| Crystal | Symmetry | Case | Method | Volume [Å³/atom] | expt. |
|---|---|---|---|---|---|
| HfMoTi2O8 | Cmmm | - | CHGNet 0.3.0 (machine-learned potential) | 11.5 | - |
| Y2InVO7 | Cm | - | GGA-PBEsol | 15.3 | - |
| PdCo3GeSi3 | Pm | - | GGA-PBE | 12.9 | - |
| A-type yttria | - | - | PET-OMat-S (machine-learned potential) | 13.7 | Y2O3 (Ia-3): volume 14.89 Å³/atom (diffraction) |
| ordered W0.75Mo0.25Si2 | P2/m | uniaxial strain ∥ [001]: +1.6% | GGA-PBEsol | 13.5 | - |
| CoPd2Ni | P4/mmm | (110) in-plane biaxial strain of +1.5% | EAM (force field) | 13.4 | - |
| ordered IrPdGe0.25Si1.75 | Pm | - | PET-OMat-S (machine-learned potential) | 15.0 | - |
| RuFeNiAl | F-43m | - | PET-OMat-S (machine-learned potential) | 12.7 | - |